Calculated properties

When C15 Pt₂La in Fd3̄m is calculated with r²SCAN+rVV10, the lattice constant a is 7.788 Å. As measured, it has a = 7.774 Å (diffraction). When antifluorite K₂O is calculated with optB86b-vdW, the lattice constant a is 6.362 Å. In the lab, K2O (Fm-3m) shows a = 6.449 Å (antifluorite). When Tl4PbTe3 in I4/mcm is calculated with hybrid DFT (HSE06), the lattice constant a is 8.928 Å and the lattice constant c is 13.348 Å. Experimentally, Tl4PbTe3 (I4/mcm) has a = 8.849, c = 13.059 Å (diffraction). We ran r²SCAN0 on CsB₃O₅ in P2₁2₁2₁ and found that its lattice constant a is 5.999 Å, its lattice constant b is 8.438 Å and its lattice constant c is 9.603 Å. In the lab, it shows a = 6.213, b = 8.521, c = 9.17 Å (diffraction, on the paper's own axes). We ran vdW-DF-cx on otavite (CdCO₃) and found that its lattice constant a is 4.961 Å and its lattice constant c is 16.135 Å. In the lab, CdCO3 (R-3c) shows a = 4.92, c = 16.296 Å (X-ray powder diffraction). We ran optB88-vdW on cubic NaClO₃ and found that its lattice constant a is 6.546 Å. As measured, it has a = 6.58 Å (G0_1 (NaClO3 type), diffraction). When Pb₅S₂I₆ in C2/m is calculated with SCAN, the lattice constant a is 14.608 Å, the lattice constant b is 4.466 Å, the lattice constant c is 14.842 Å and the cell angle β is 98.41 degrees. In experiments on it, a = 14.338, b = 4.437, c = 14.552 Å (single crystal, single-crystal X-ray diffraction, on the paper's own axes). We ran HSEsol on PbBi2S4 in Pnma and found that its lattice constant a is 11.727 Å, its lattice constant b is 4.030 Å and its lattice constant c is 14.453 Å. In the lab, it shows a = 11.79, b = 4.1, c = 14.59 Å (diffraction, on the paper's own axes). When CsCl-type NH₄Cl in P4̄3m is calculated with MS2, the lattice constant a is 3.839 Å. We ran DFT (PBE) on In₂Eu₃P₄ in Pnnm and found that its lattice constant a is 6.569 Å, its lattice constant b is 15.977 Å and its lattice constant c is 4.304 Å. In the lab, In2Eu3P4 (Pnnm) shows a = 6.699, b = 16.097, c = 4.271 Å (90 K, diffraction, on the paper's own axes). We ran B3LYP on CdCeCsSe₃ in Cmcm and found that its lattice constant a is 4.509 Å, its lattice constant b is 16.520 Å and its lattice constant c is 11.768 Å. Experiment gives CdCeCsSe3 (Cmcm) a = 4.388, b = 15.758, c = 11.424 Å (153 K, diffraction, on the paper's own axes). We ran r²SCANh on cubic Gd₂O₃ and found that its lattice constant a is 10.793 Å. When it is measured, a = 10.813 Å.